Calculated properties

La3ThPO5 in P3m1 by PBE -> volume per atom 18 Å3/atom
AlB2-type ZrB2 in P6/mmm by r2SCAN+rVV10 -> volume per atom 10 Å3/atom; vs expt.: volume 10.18 Å³/atom (diffraction)
Cd(IO3)2 in C2/c by r2SCAN+rVV10 -> volume per atom 14 Å3/atom; vs expt.: Cd(IO3)2 (P212121): volume 15.86 Å³/atom (diffraction)
Zn2B3O6 in I-43m by LDA -> volume per atom 9 Å3/atom
beta-MoB by r2SCAN -> volume per atom 10 Å3/atom; vs expt.: MoB (I41/amd): volume 10.23 Å³/atom (diffraction)
Pt4AgGe (platinum silver germanide) in P-1 by r2SCAN -> volume per atom 16 Å3/atom
Mo2CCl2 in R-3m by optB86b-vdW -> volume per atom 16 Å3/atom
CaPtZnSi2 (calcium platinum zinc silicide) in I4mm, spin-restricted by r2SCAN -> volume per atom 18 Å3/atom
orthorhombic KNbO3 by r2SCAN+rVV10 -> volume per atom 13 Å3/atom; vs expt.: volume 12.94 Å³/atom (diffraction)
LaPtInGe in Immm by r2SCAN -> volume per atom 23 Å3/atom
PdHg2 intermetallic in P-3m1 by r2SCAN -> volume per atom 20 Å3/atom
Na7Lu8AuS16 in C2 by r2SCAN -> volume per atom 22 Å3/atom
Li2Ce4N4S3 in I4/mmm by r2SCAN+rVV10 -> volume per atom 17 Å3/atom
Pr4O4Se3 in Amm2 by r2SCAN -> volume per atom 21 Å3/atom; vs expt.: volume 20.11 Å³/atom (293 K, diffraction)
Ra2YTaO6 (radium yttrium tantalum oxide) in Fm-3m by r2SCAN -> volume per atom 16 Å3/atom
Hf2N2Po in P21/m by r2SCAN+rVV10 -> volume per atom 18 Å3/atom